First-principles data

Crystal	Space group	Case	Method	Remark	Computed band gap [eV]	experimental value
monoclinic Ge₂BiSb₃Te₈	Pm, no. 6	-	HSE06@PBE	doubtful: the step to a band edge, which was taken from another method's bands, may not hold here	0.4	-
zinc-blende aluminum phosphide	-	-	GW (G0W0 from PBE)	-	2.2	band gap = 2.45 eV (300 K, indirect absorption edge)
monoclinic AlB₂N₃ (010) surface	Cc, no. 9	12.1 Å film	DFT-r2SCAN	-	3.0	-
monoclinic InAlO₃	Cm, no. 8	-	PBE+D3(BJ)	-	2.1	-
rhombohedral NaHFCl (112̄0) surface	R3m, no. 160	6.1 Å film	PBE0@PBE	-	6.9	-
zinc-blende Si₀.₅Ge₀.₅	-	-	DFT-PBEsol	-	0.5	Si0.5Ge0.5 (alloy, amorphous): optical gap = 1.45 eV (film, hydrogenated a-Si,Ge:H, about 50 at.% Ge, glow discharge, Tauc plot)
rhombohedral CdSnP₂ (cadmium tin phosphide)	R3m, no. 160	-	DFT-PBEsol	-	0.0	CdSnP2 (chalcopyrite, I-42d): band gap = 1.17 eV (298 K, direct)
H16As3PF4	Cm	-	HSE06@PBE	-	6.0	-